Calculated properties

crystal; symmetry; system; theory; result; experimental value
RbClO3; R3m; -; revTPSS; "lattice parameter along the a axis 6.041 Å; unit-cell parameter c 9.231 Å"; a = 6.089, c = 8.174 Å
BaMn2P2 (barium manganese phosphide); I4/mmm; -; optB86b-vdW; "compressional wave velocity vp 5.32 km/s; transverse elastic wave velocity 2.99 km/s; TD 373 K"; Debye temperature 348 K (ThCr2Si2-type tetragonal, single crystal, calorimetric, low-temperature heat capacity)
Pd2HfIn intermetallic; Fm-3m; -; vdW-DF2; E_form -0.55 eV/atom; -
Pb2(VO)3(SeO3)5; Pnma; -; DFT (PBE); atomic volume 15.7 Å^3/atom; volume 14.74 Å³/atom (293 K, diffraction)
RbCoF3; Pm-3m; on the r2SCAN+U structure; r²SCAN+U with independent particles and r²SCAN+U's gap, at long wavelengths; "optical index n 1.58; birefringence 0.00109"; refractive index 1.511 (at 589 nm)
BaTi5O11 (barium titanium oxide); P21/c; -; RPBE; static relative permittivity 75.6; static permittivity 41 (ceramic, microwave frequency, hot pressed at 1050 C)
ZrSiO4; I41/amd; -; HSEsol; "lattice parameter along the a axis 6.573 Å; unit-cell parameter c 5.939 Å"; a = 6.59, c = 5.94 Å (zircon)
Li2ZnGe (lithium zinc germanide); F-43m; -; DFT-LDA; lattice parameter along the a axis 5.976 Å; a = 6.123 Å (cubic, single crystal, 298 K, single-crystal X-ray diffraction)